Calculated properties

Formula & Space group & Case & Functional & Remark & Result & experiment \\
\hline
orthorhombic Al2 O5 Si1 & Cmcm & - & SevenNet-l3i5 (machine-learned potential) & - & total-energy difference E − E_P-1 91.53 meV per atom & - \\
tetragonal As2 Mg3 O2 Sr2 & I4/mmm & - & MACE-MPA-0 (machine-learned potential) & - & Hill-averaged shear modulus GH 47.90 GPa; modulus of elasticity (Hill average) 116.2 GPa; elastic stiffness c11 147.3 GPa; elastic stiffness c12 51.80 GPa; elastic stiffness c13 31.97 GPa; elastic stiffness c33 99.51 GPa & - \\
tetragonal Bi2 Ga2 In1 P1 & I-4m2 & -3% biaxial strain in the (001) plane & DFT-PBEsol & - & volume per atom 28.5 Å³/atom & - \\
orthorhombic Ge3 O8 Sn1 & Pmmm & - & SevenNet-0 (machine-learned potential) & - & formation energy -1.62 eV/atom & - \\
monoclinic Ba1 H6 Hf1 & C2/m & - & DFT (LDA) & - & formation energy -0.44 eV/atom & - \\
tetragonal Hf1 O6 Sn1 Sr2 & I4/m & -3% uniaxial strain along [110] & DFT-PBE & doubtful & hole eff. mass (directional harmonic avg.) 2.054 m_0 & - \\
InSe & Pnnm & - & WC & - & volume per atom 25.8 Å³/atom & - \\
orthorhombic Ni1 Ru1 Si1 Sn1 & Pmn2_1 & +1.6% biaxial strain in the (100) plane & DFT (LDA) & - & calculated band-gap energy 0.00 eV & - \\
MnP-type NiGe & - & +1% biaxial strain in the (010) plane & DFT-PBE & - & longest Ni bond length in the first coordination shell 2.833 Å; lattice strain perpendicular to the (010) planes -1.177 % & - \\
orthorhombic Au1 Bi1 H4 & Cmmm & at 4 GPa & rev-vdW-DF2 & - & longest Au bond length in the first coordination shell 1.937 Å; volume strain εV -9.073 % & - \\
rhombohedral B1 Be2 H2 K1 O3 & R32 & on the lattice of KBe2BO3F2 & HSE06@PBE & - & calculated lowest direct bandgap 6.204 eV & - \\
cubic perovskite YAlO3 & Pm-3m & at 15 GPa & HSE06@PBE & - & calculated band-gap energy 4.75 eV & - \\
cubic Si3 Sn5 & P-43m & - & DFT-PBE & doubtful & lowest optical-branch frequency at the BZ center (negative for an imaginary mode) 51.24 cm⁻¹ & - \\
orthorhombic Co5 Ir1 Ta2 & Amm2 & - & DFT-PBEsol & - & lowest optical-branch frequency at the BZ center (negative for an imaginary mode) 99.50 cm⁻¹ & - \\
monoclinic Se4 Sn1 Ti1 & P2/m & -2% biaxial strain in the (100) plane & r²SCAN+D3(BJ) & - & longest Sn bond length in the first coordination shell 2.708 Å; lattice strain perpendicular to the (100) planes 2.801 % & - \\
monoclinic In1 Sb3 Se2 Te4 & Pm & - & PET-OMat-S+D3(BJ) (machine-learned potential) & - & formation energy -0.22 eV/atom & - \\
hexagonal P1 Pb1 Sr1 & P-6m2 & at 2 GPa & DFT-PBE & - & density of states within about 0.2 eV of the Fermi energy 0.348 states/eV per atom; average Fermi velocity 6.377 10⁵ m/s & - \\
orthorhombic Pd1 S1 Se1 & Pca2_1 & -0.75% biaxial strain in the (001) plane & DFT-PBE & - & calculated band-gap energy 0.00 eV & unstrained Pd1 S1 Se1 (PdS2 type): band gap = 0.65 eV \\
rhombohedral C4 Ir7 Ni3 Pr4 & R-3m & - & DFT-PBE & - & formation energy -0.15 eV/atom & - \\
tetragonal Ca1 S6 Sr1 W2 & P4/mmm & - & DFT-PBEsol & - & mass density 5.523 g/cm³; mean nearest-neighbour (NN) spacing 2.517 Å; cell parameter a 4.698 Å; unit-cell edge length c 9.367 Å; average of the 2 shortest interatomic distances from the S site 2.352 Å & - \\
laitakarite (Bi4Se3) & R-3m & - & optB88-vdW & - & volume per atom 32.1 Å³/atom & volume = 30.08 Å³/atom (diffraction) \\
monoclinic Co1 Ge1 Ni1 Si1 & P2_1 & -1.2% uniaxial strain along [100] & DFT-PBE & - & volume per atom 11.9 Å³/atom & - \\
orthorhombic Fe1 O8 Ru1 Sr4 & Cmmm & - & DFT-r2SCAN & - & total magnetic moment per atom 0.00 μB per atom & - \\
W2MoS6 & - & sheet, +4.8% uniaxial strain along a shortest lattice vector & PBE+rVV10L & - & IP 5.75 eV & - \\
rhombohedral Ni1 Si4 Zr1 & R-3m & - & DFT-PBE & doubtful: it includes the strain energy of another functional's geometry & formation energy -0.38 eV/atom & - \\
tetragonal Hf2 K1 O6 Sc1 & P4/mmm & - & SevenNet-0 (machine-learned potential) & - & formation energy -3.01 eV/atom & - \\
Zn2SSe & P-4m2 & - & PET-MAD-S 1.6 (machine-learned potential) & - & volume per atom 21.1 Å³/atom & - \\
InGaSe2 & R3m & - & PBE+D3(BJ) & - & electron band mass 0.07 m_0 & - \\
SiGe & P-3m1 & - & DFT-PBEsol & - & Hill-averaged shear modulus GH 54.26 GPa; modulus of elasticity (Hill average) 133.1 GPa; elastic stiffness c11 161.9 GPa; elastic stiffness c12 47.41 GPa; elastic stiffness c13 30.74 GPa; elastic stiffness c33 188.3 GPa & - \\
monoclinic Al1 N5 Sc4 & C2/m & +1% biaxial strain in the (010) plane & DFT-PBE & - & volume per atom 11.1 Å³/atom & - \\
rhombohedral In2O3 & - & - & GW (G0W0 from PBE) & - & calculated band-gap energy 2.26 eV & band gap = 3.0 eV (corundum type, approximate) \\
orthorhombic S1 Sn8 Te7 & Pmmm & - & PET-OMAD-S (machine-learned potential) & without LO-TO splitting & highest Γ-point phonon frequency 136 cm⁻¹ & - \\